First-principles data

| formula | symmetry | theory | volume per atom [Å3/atom] | lab value |
|---|---|---|---|---|
| Sr2LaTaSe6 | R-3 | DFT-PBEsol | 29.1 | - |
| cubic SnLiPd2 | Fm-3m | DFT-HSE06 | 15.5 | volume = 15.36 Å³/atom (diffraction) |
| HfGeO4 | I41/a | PET-OMAD-S (machine-learned potential) | 10.2 | volume = 10.34 Å³/atom (diffraction) |
| monoclinic PbNb10Si | C2/m | SevenNet-0 (machine-learned potential) | 18.3 | - |